Calculated properties

When a Sb(Te) center (site 1 of 3) in Hg6SSe2Te3 (space group P1, #1) (substituted fraction x = 1/9) is calculated with r2SCAN meta-GGA, the energy of substitution is 0.97 eV.

When perovskite BaSnO3 is calculated with HSE06 hybrid DFT (remark: doubtful: two programs disagree under PBEsol), the G_Hill is 102.1 GPa, the VRH Young's modulus is 251.6 GPa, the Poisson's ratio (Voigt–Reuss–Hill average) is 0.232, the longitudinal acoustic velocity (polycrystalline average) is 6.377 km/s, the transverse acoustic velocity v_T in polycrystalline form is 3.766 km/s and the Debye temperature (elastic) is 515.1 K. Measurements on BaSnO3 (Pm-3m) find a shear modulus of 99.9 GPa (ceramic, 298 K, 95% dense), a Young's modulus of 244 GPa (powder, ultrasonic pulse-echo), a Poisson's ratio of 0.221 (polycrystal, 95% dense, ultrasonic pulse-echo), a longitudinal speed of sound of 6373 m/s (cubic, ceramic, about 95% dense, ultrasonic pulse-echo), a transverse speed of sound of 3814 m/s, or 3.814 km/s (cubic, ceramic, ultrasonic pulse-echo) and a Debye temperature of 497 K (single crystal, calorimetric, flux-grown, undoped).

When a P(Se) center (site 3 of 3) in La6GeSe5 (space group C2/m, #12) (substituted fraction x = 1/15) is calculated with HSE06 hybrid DFT, the near-Fermi-level density of states (DOS, window half-width ≈ 0.4 eV) is 0.362 states/eV per atom.

We ran PET-MAD-S 1.6 (machine-learned potential) on the (010) surface of HfMoSb4 (space group Cm) (5.4 Å film) and found that its surface energy γ is 1.15 J/m^2.